## RbYS2 [R-3m], external pressure of 1 GPa
PET-OMAD-S (machine-learned potential) results
Tr(κ_L)/3 at room temperature: 4.779 W/m·K
phonon thermal conductivity κ_ph in the plane normal to c at room temperature: 5.363 W/m·K
lattice thermal conductivity κ_L along c at room temperature: 3.612 W/m·K
orientation-averaged phonon thermal conductivity at room temperature for isotopically pure material: 4.828 W/m·K

## LiLuSi2O6 [R-3]
DFT (r2SCAN) results
average volume per atom: 10.3 Å³ per atom

## W2CSi [Pmn21]
DFT-PBEsol results
average volume per atom: 12.8 Å³ per atom

## wurtzite zinc sulfide
DFT-PBEsol results
average volume per atom: 19.2 Å³ per atom
observed: volume = 19.81 Å³/atom (diffraction)

## MgMn3SeTe3 [C2]
AM05 results
largest single-site spin moment (m_max): 4.311 Bohr magnetons

## Mn2FeSi [F-43m], at the lattice parameters of Mn2FeGe
hybrid DFT (HSE06) results
remark: doubtful
lowest optical phonon frequency at Γ (imaginary shown as negative): 135.1 cm-1

## GdInAl3 [I4mm]
HSE03 results
remark: not the ground state; without LO-TO splitting
ω_max(Γ): 345 cm-1

## LaPbO2Cl [P21/m]
DFT-PBEsol results
conduction-band effective mass: 0.63 m_e

## Y2ZnAl [P4/mmm]
SCAN results
computed bandgap: 0.00 eV

## MgAgCu2 [I-4m2]
rSCAN results
density of states N(E) averaged over approximately E_F ± 0.2 eV: 0.284 states/eV per atom
mean magnitude of the group velocity on the Fermi surface: 12.03 10⁵ m/s

## ZrAuIn [P-6m2]
hybrid DFT (HSE06) results
remark: doubtful: the cell's symmetry or starting geometry may have kept it from a lower structure
formation energy per atom: -0.47 eV/atom

## TiSi5C6 [P3m1]
DFT (r2SCAN) results
remark: without LO-TO splitting
ω_max(Γ): 921 cm-1

## YGe2 [Fddd]
DFT-PBEsol results
average volume per atom: 21.1 Å³ per atom

## hexagonal magnesium diboride
DFT (r2SCAN) results
average volume per atom: 9.5 Å³ per atom
observed: volume = 9.68 Å³/atom (diffraction)

## Ta2NbN3 [P-62c]
DFT-PBEsol results
isotropic aggregate V_P: 6.855 km s⁻¹
polycrystalline transverse sound velocity: 3.958 km s⁻¹
θ_D^el: 584.2 K

## Ge5SSe2Te2 [R3m], +2% biaxial strain in the (0001) plane
hybrid DFT (HSE06) results
computed bandgap: 0.69 eV